| Compound | Space group | System | experimental value | Theory | Atomic volume [Å3/atom] |
|---|---|---|---|---|---|
| Si1 Sn1 | P-6m2 | - | - | GGA-PBE | 27.8 |
| barium hexaboride (BaB6) | Pm-3m | - | volume 11.11 Å³/atom (diffraction) | GGA-PBE | 11.1 |
| tiemannite (mercuric selenide) | - | at 8 GPa | HgSe (F-43m) at ambient pressure: volume 28.07 Å³/atom (diffraction) | Stillinger-Weber (force field) | 24.8 |
| inverse perovskite Ca3SnN | - | - | - | r²SCAN | 23.3 |
| B2 RuGa | - | - | volume 13.64 Å³/atom (diffraction) | r²SCAN | 13.5 |
| double perovskite Ba2InSbO6 | - | - | - | SevenNet-l3i5 (machine-learned potential) | 14.8 |
| rhombohedral germanium monotelluride | - | - | GeTe (Fm-3m): volume 27.16 Å³/atom (diffraction) | GGA-PBE | 27.9 |
| AlB2-type NbB2 | P6/mmm | at 6 GPa | - | r²SCAN | 9.1 |
| 2H-CuAlO2 | P63/mmc | - | volume 9.99 Å³/atom (diffraction) | PBE+D2 | 10.1 |
| Au2 Bi1 | Fd-3m | - | volume 20.87 Å³/atom (diffraction) | LDA | 20.6 |
| zinc blende mercuric sulfide | - | - | volume 25.05 Å³/atom (diffraction) | GGA-PBEsol | 25.5 |
| In2AlP3 | Imm2 | - | - | PET-OMAD-S (machine-learned potential) | 23.6 |
| PdRh | P4/mmm | - | - | MACE-MPA-0 (machine-learned potential) | 14.7 |
| Mg1 Pb2 S2 Se1 | P-3m1 | - | - | LDA | 23.1 |
| rock-salt CaSe | Fm-3m | +1% uniaxial strain along [001] | - | GGA-PBE | 26.6 |
| wurtzite GaN | P63mc | -3% uniaxial strain along [0001] | unstrained GaN (P63mc): volume 11.52 Å³/atom (diffraction) | PET-OMat-S (machine-learned potential) | 11.5 |
| In2 N4 Sc1 Y1 | P4mm | - | - | r²SCAN | 12.9 |
| hcp yttrium | - | - | volume 33.18 Å³/atom (diffraction) | GGA-PBE | 32.7 |
| Ga2PAs | P3m1 | - | - | revTPSS | 21.5 |
| cadmium metaarsenate (CdAs2O6) | P-31m | +0.75% strain applied along the [0001] axis | unstrained CdAs2O6 (P-31m): volume 10.91 Å³/atom (293 K, diffraction) | GGA-PBEsol | 11.3 |
| Sr2SO | P4/mmm | - | - | GGA-PBE | 23.4 |
| rubidium azide (RbN3) | P4/mmm | - | - | GGA-PBEsol | 19.2 |
| α-ThSi2-type lanthanum disilicide | - | - | - | GGA-PBE | 21.7 |
| hexagonal hafnium diboride | - | - | volume 9.90 Å³/atom (diffraction) | r²SCAN | 9.9 |